DFT results

| compound | space group | system | functional | remark | result | observed |
|---|---|---|---|---|---|---|
| AgZrRuRh | F$\bar{4}$3m | - | HSEsol | - | mean density of states in a window of roughly ±0.2 eV centred on E$_F$ 0.821 states/eV per atom; average v$_F$ 3.757 10⁵ m/s; Voigt–Reuss–Hill shear modulus 54.41 GPa; VRH-averaged elastic modulus E 149.4 GPa; C$_{11}$ 234.3 GPa; C$_{12}$ 177.4 GPa | - |
| Nb$_2$SeS$_3$ | Cm | - | HSE06+D3(BJ) | doubtful: the cell and its end members may not have kept one structure | excess enthalpy over a mechanical mixture of R3m NbSe$_2$ and R3m NbS$_2$ -7.261 meV/atom | - |
| Hf$_2$SSe$_2$Te | P3m1 | - | r2SCAN+D3(BJ) | - | V/N 26.1 Å^3/atom | - |
| Hf$_2$RuN$_3$ | I4/mmm | - | SevenNet-l3i5 (machine-learned potential) | - | bulk modulus 309 GPa | - |
| rhombohedral S | - | under 1 GPa | r2SCAN+D3(BJ) | - | lowest zone-centre optic mode frequency (negative when imaginary) 105.0 1/cm | - |
| HfIn$_2$ | P4/mmm | - | r2SCAN | - | heat of formation -0.17 eV/atom | - |
| Hg$_2$Zn$_3$Se$_4$Te | R3m | +1% (0001) biaxial strain | SevenNet-l3i5+D3(BJ) (machine-learned potential) | - | lowest zone-centre optic mode frequency (negative when imaginary) 16.85 1/cm | - |
| Ca4Zr3PbO12 | Im-3m | - | GW (G₀W₀@HSE06) | - | calculated lowest direct bandgap 4.882 eV | - |
| In2Ga3AlSb6 | P3m1 | - | PBEsol | - | C$_{44}$ 20.17 GPa; Poisson's ratio (Voigt–Reuss–Hill average) 0.277; calculated Vickers hardness (empirical relation) 3.678 GPa; longitudinal wave velocity of the polycrystalline aggregate 3.826 km/s; isotropic aggregate V$_S$ 2.124 km/s; θ$_D$ from the mean sound velocity 225.0 K | - |
| CaInO$_2$Cl | C2/m | - | r2SCAN | - | heat of formation -2.38 eV/atom | - |
| MoPt$_2$Cu | P4/mmm | - | SevenNet-l3i5 (machine-learned potential) | without LO-TO splitting | highest-frequency Γ mode without LO–TO splitting 257 1/cm | - |
| NiCuAg$_3$ | Cm | under 16 GPa | HSE06 | - | lowest zone-centre optic mode frequency (negative when imaginary) 124.7 1/cm | - |
| CdAt$_2$ | P4$_2$/nmc | - | HSE06+D3 | - | calculated E$_g$ 2.14 eV | - |
| Fe$_2$Ni$_3$Pt | P4/mmm | - | HSE06 | doubtful: it relaxed to a cell whose proportions differ from the given one's by over 8% | calculated E$_g$ 0.00 eV | - |
| ScCoIr$_2$B$_2$ | Cccm | -2% (010) biaxial strain | PBEsol | - | mean density of states in a window of roughly ±0.4 eV centred on E$_F$ 0.456 states/eV per atom; E(ε) − E(0) 14.90 meV/atom; mean biaxial stress (tension positive) -10.16 GPa | - |
| Sn$_3$SeTe$_2$ | P$\bar{3}$m1 | using the Pb$_3$SeTe$_2$ cell parameters | HSE06 | - | calculated lowest direct bandgap 0.331 eV | - |
| Ca4Mg2SSe5 | C2/m | - | LDA | - | V/N 22.8 Å^3/atom | - |
| L10 AuCu | P4/mmm | uniaxially strained by -0.8% along [001] | HSE06 | without LO-TO splitting | highest-frequency Γ mode without LO–TO splitting 186 1/cm | - |
| NbTaC2 | P4mm | - | HSE06 | doubtful: it includes the strain energy of another functional's geometry | heat of formation -0.73 eV/atom | - |
| Zr2Nb2CoIrSi4 | C222 | - | BEEF-vdW | - | magnetization M 0.13 Bohr magnetons per atom | - |
| Sc2HfAu | P4/mmm | on the lattice of Sc2HfCu | PBEsol | without LO-TO splitting | highest-frequency Γ mode without LO–TO splitting 237 1/cm | - |
| VMoN | P4/nmm | - | PBEsol | - | ρ$_{ab}$ (phonon-limited, 300 K) 57.85 micro-ohm cm; phonon-limited resistivity along the c axis at room temperature 78.70 micro-ohm cm; dimensionless electron–phonon coupling λ$_{el}$-ph 0.850; mean free path of electrons at room temperature 2.115 nm | - |
| half-Heusler HfPdSn | F-43m | +1.2% biaxial strain in the (111) plane | PBEsol on HSE06 bands + SOC | - | electron mobility (directional average, 300 K) 210.2 cm²/Vs; mean mobility of electrons parallel to the strained plane at room temperature 216.8 cm²/Vs; mobility of electrons along the normal to the strained plane at room temperature 196.8 cm²/Vs; directionally averaged hole mobility at room temperature 180.0 cm²/Vs; μ$_p$ (∥ strained plane, avg., 300 K) 94.87 cm²/Vs; hole mobility perpendicular to the strained plane at room temperature 350.4 cm²/Vs | - |
| YInO$_3$ | Pnma | +1.6% (010) biaxial strain | r2SCAN+D3(BJ) | - | lowest zone-centre optic mode frequency (negative when imaginary) -50.13 1/cm; ε$_∞$ (isotropic average) 4.252; long-wavelength index of refraction (isotropic average) 2.062 | - |
| CaMgAg2Zn | F222 | - | MACE-MPA-0 (machine-learned potential) | - | highest zone-center phonon frequency of the computed cell 206.4 1/cm | - |
| MgRuGa | I4mm | - | HSE06 | - | lowest zone-centre optic mode frequency (negative when imaginary) 165.9 1/cm | - |
| LaZr$_3$ | Pmm2 | - | HSE06 | - | mean density of states in a window of roughly ±0.2 eV centred on E$_F$ 0.924 states/eV per atom; average v$_F$ 2.940 10⁵ m/s | - |
| Ba$_2$BiNbO$_6$ | R$\bar{3}$ | -1% (0001) biaxial strain | r2SCAN+D3(BJ)-ATM | - | calculated E$_g$ 2.36 eV | Ba2BiNbO6 (double perovskite, R-3): band gap = 2.8 eV (film, 300 K, UV-vis-NIR absorption) |
| GaIn2AlN4 | I-4 | - | r2SCAN | - | calculated E$_g$ 1.36 eV | - |
| Zr$_2$NiS$_4$ | Cm | - | PBEsol | - | V/N 18.6 Å^3/atom | - |
| RaSrSeTe | R3m | - | AM05 | - | V/N 37.8 Å^3/atom | - |
| ZrHfS$_3$Te | P3m1 | +1% (0001) biaxial strain | LDA | - | mean density of states in a window of roughly ±0.2 eV centred on E$_F$ 0.253 states/eV per atom; E(ε) − E(0) 1.971 meV/atom; mean biaxial stress (tension positive) 1.327 GPa | - |